DFT results

## alpha-PbO2-type SnO2 (space group Pbcn), +2.4% uniaxial strain along [001]
SevenNet-l3i5 (machine-learned potential) results
volume per atom: 12 Å³ per atom
experiment: unstrained SnO2 (P42/mnm): volume = 11.92 Å³/atom (diffraction)